[LAK] Co8Fe4Si3Ge (Pm-3m): mean atomic volume = 11.6 Å³ per atom
[PET-MAD-S 1.6 (machine-learned potential)] Sc6BiSb2Se3 (C2/m): mean atomic volume = 23.1 Å³ per atom
[BLYP] CdO (Pm-3n): mean atomic volume = 21.7 Å³ per atom [experiment: CdO (Fm-3m): volume = 12.94 Å³/atom (diffraction)]
[rev-vdW-DF2] In5GaSe6 (Cm): mean atomic volume = 29.0 Å³ per atom
[DFT-PBEsol] Rb3AuI2 (I4/mmm): mean atomic volume = 46.2 Å³ per atom
[DFT-HSE06] Ti4Au4AlIn3 (Imm2): mean atomic volume = 17.9 Å³ per atom
[DFT-r2SCAN] YbPdPb (P-62m): mean atomic volume = 22.7 Å³ per atom
[DFT-r2SCAN] Sr4BiSbBr2 (P21/m): mean atomic volume = 37.5 Å³ per atom
[r2SCAN+rVV10] NbNiGe (Pnma): mean atomic volume = 14.0 Å³ per atom
[DFT-PBEsol] rock-salt GaN (Fm-3m): mean atomic volume = 9.4 Å³ per atom [experiment: GaN (P63mc): volume = 11.52 Å³/atom (diffraction)]
[r2SCAN+SOC] Zr4IrGa (I422): mean atomic volume = 20.1 Å³ per atom
[DFT-r2SCAN] Hf5ZrC4N2 (C2/m): mean atomic volume = 12.3 Å³ per atom
[DFT-PBEsol] SnSi6Ge5 (P1): mean atomic volume = 19.6 Å³ per atom
[r2SCAN+rVV10] Bi2Te2S (C2/m): mean atomic volume = 31.9 Å³ per atom [experiment: Bi2Te2S (R-3m): volume = 32.48 Å³/atom (diffraction)]
[DFT-PBEsol] Rb4AlInGa4 (Imm2): mean atomic volume = 30.7 Å³ per atom
[MACE-MPA-0 (machine-learned potential)] La6As2SbBi3 (C2/m): mean atomic volume = 34.2 Å³ per atom
[DFT-r2SCAN] VSn2 (P6422) (remark: doubtful): mean atomic volume = 19.7 Å³ per atom [experiment: VSn2 (Fddd): volume = 20.24 Å³/atom (diffraction)]
[DFT-r2SCAN] PbSnCdSe3 (C2): mean atomic volume = 26.7 Å³ per atom
[SevenNet-l3i5 (machine-learned potential)] BaLaF5 (P4/mmm): mean atomic volume = 16.2 Å³ per atom
[DFT-PBEsol] TiNbCo2Al2 (Pm): mean atomic volume = 13.6 Å³ per atom
[optPBE-vdW] MnP-type MoAs: mean atomic volume = 16.8 Å³ per atom
[DFT-r2SCAN] PdNiGe (P21/m): mean atomic volume = 13.5 Å³ per atom
[Stillinger-Weber (force field)] ordered Hg0.5Zn0.5Se (Pmn21): mean atomic volume = 25.3 Å³ per atom
[MACE-MPA-0 (machine-learned potential)] Co2Ni3Pd3 (P2/m): mean atomic volume = 12.8 Å³ per atom